Calculated properties

1. orthorhombic BaLa$_2$O$_4$ (space group Cmcm, #63): G0W0+BSE RI at 589 nm (incl. excitons) 2.110
2. zinc silicate-III, shear strain of +4.5% between the [001] and [010] directions: HSE06+BSE RI at 589 nm (incl. excitons) 1.792 [experimental value: unstrained Zn2SiO4 (willemite): refractive index 1.691 (natural mineral)]
3. magnesium aluminate spinel, ε_[111] = -4.5%, uniaxial: HSE06+BSE RI at 589 nm (incl. excitons) 1.770 [experimental value: unstrained MgAl2O4 (Fd-3m): refractive index 1.714 (at 589 nm)]
4. monoclinic GeClBr (space group C2/m, #12): HSE06+BSE RI at 589 nm (incl. excitons) 2.461
5. monoclinic ordered In$_{0.25}$Al$_{0.75}$N (space group Pm, #6), ε$_{biax}$ = -2% in the (010) plane: HSE06+BSE RI at 589 nm (incl. excitons) 2.305
6. rhombohedral MgCaO$_2$ (space group R-3m, #166), ε$_{biax}$ = -1.6% in the (0001) plane: HSE06+BSE RI at 589 nm (incl. excitons) 1.955
7. Sn2O3 (space group R-3): HSE06+BSE RI at 589 nm (incl. excitons) 2.413
8. monoclinic ordered Al$_{0.5}$Ga$_{1.5}$O$_3$ (space group Cm, #8): HSE06+BSE RI at 589 nm (incl. excitons) 1.891
9. hexagonal RbAlPH (space group P6$_3$mc, #186): HSE06+BSE RI at 589 nm (incl. excitons) 2.644
10. Na2O (space group Pnma): HSE06+BSE RI at 589 nm (incl. excitons) 2.097
11. cubic ordered Rb$_{0.5}$K$_{0.5}$Br (space group Fm-3m, #225): HSE06+BSE RI at 589 nm (incl. excitons) 1.893
12. wurtzite beryllium oxide: HSE06+BSE RI at 589 nm (incl. excitons) 1.771 [experimental value: refractive index 1.73 (wurtzite, at 589 nm, 293 K)]
13. trigonal SrCa$_2$Te$_3$ (space group P-3m1, #164): HSE06+BSE RI at 589 nm (incl. excitons) 2.828
14. rhombohedral ordered Cs$_{0.5}$K$_{0.5}$Br (space group R-3m, #166), 1 GPa: HSE06+BSE RI at 589 nm (incl. excitons) 1.824
15. orthorhombic CaPbHf$_2$O$_6$ (space group Imm2, #44): HSE06+BSE RI at 589 nm (incl. excitons) 2.427
16. orthorhombic BaMg$_2$O$_3$ (space group Immm, #71), ε$_{biax}$ = +1.6% in the (100) plane: HSE06+BSE RI at 589 nm (incl. excitons) 2.017